Computed values

| Compound | Space group | System | expt. | Method | Remark | Result |
|---|---|---|---|---|---|---|
| cubic cesium protactinium oxide CsPaO3 | Pm-3m | gap: own, wavelength: 589, thickness: 500 | - | r2SCAN with independent particles and r2SCAN's gap, at long wavelengths | - | independent-particle refractive index in the long-wavelength limit 2.16; static birefringence Δn (IPA) 0.000 |
| trigonal magnesium zinc oxide Mg2ZnO3 | P-3m1 | - | - | DFT-r2SCAN | - | calculated direct band gap 3.98 eV |
| orthorhombic lead zirconium titanium oxide Pb5Zr2Ti3O15 | Pmm2 | - | - | r2SCANh | - | formation energy -2.6 eV/atom |
| orthorhombic iron iridium oxide FeIrO4 | Cmmm | temperature: 300 | - | DFT-HSE06 | - | four-phonon scattering fraction for heat-carrying phonons at 300 K (BTE, HSE06) 5.0 %; thermal-conductivity-weighted median phonon mean free path at 300 K from HSE06 BTE calculations 58.8 nm |
| hexagonal yttrium palladium antimonide Y2PdSb2 | P6_3mc | - | - | r2SCAN+rVV10 | - | formation energy -1.3 eV/atom |
| cubic Ta4CN3 | Pm-3m | - | - | Meep, on r2SCAN | - | wire-grid polarizer extinction ratio at 248 nm 22.4 dB; WGP transmittance at 248 nm 48 % |
| orthorhombic Mo-Rh compound MoRh2(013) surface | Pnma | - | - | DFT-r2SCAN | - | γ_surf 2.9 J/m² |
| trigonal yttrium mercury oxide Y2HgO4 | P-3m1 | - | - | a fit to the RPA's screening (on r2SCAN's bands) | - | inverse screening length μ 1.37 Å⁻¹ |
| cubic Na6OTe2 | Fm-3m | - | - | DD-r2SCANH with spin-orbit coupling | - | calculated Eg 2.1 eV |
| Ag6TcF12 | R-3 | - | - | DFT-HSE06 | - | calculated Eg 0.0 eV |
| monoclinic sodium nickel oxide Na2Ni3O6 | C2/m | temperature: 300 | - | Boltzmann equation in r2SCAN+U | without scattering by spins | mean phonon thermal conductivity κph at 300 K calculated using r2SCAN with a Hubbard U correction 11.4 W m-1 K-1; lowest directional κL at 300 K (r2SCAN+U, phonon BTE) 4.16 W m-1 K-1; lattice thermal conductivity anisotropy κ_max/κ_min at 300 K (r2SCAN+U, BTE) 3.82 |
| Li5Mg2Ag5 | C2/m | - | - | DFT-r2SCAN | - | crystal density 5.11 g/cm³; energy above the convex hull of competing phases 20 meV atom⁻¹; E_coh 2.30 eV/atom; total DOS at the Fermi energy 0.29 per eV per atom |
| orthorhombic copper iron oxide CuFeO3 | Cmmm | - | - | r2SCAN+U | - | compression modulus 174 GPa |
| orthorhombic perovskite BaTiO3 | - | - | BaTiO3 (phase II): density 6.02 g/cm³ (calculated density, as from X-ray cell) | DFT-r2SCAN | - | crystal density 5.95 g/cm³; energy above the convex hull of competing phases -40 meV atom⁻¹; E_coh 6.46 eV/atom |
| orthorhombic cadmium indium chromium sulfide CdInCrS4 | Imma | - | - | DFT-r2SCAN | - | crystal density 4.54 g/cm³; energy above the convex hull of competing phases 24 meV atom⁻¹; E_coh 3.57 eV/atom |
| perovskite BaZrS3 | Pnma | - | band gap 1.73 eV (perovskite, direct, UV-Vis and photoluminescence), band gap 1.81 eV (distorted perovskite, ceramic, 300 K, photoluminescence) | DFT-HSE06 | - | calculated direct band gap 1.80 eV; calculated band gap including spin-orbit coupling 1.75 eV |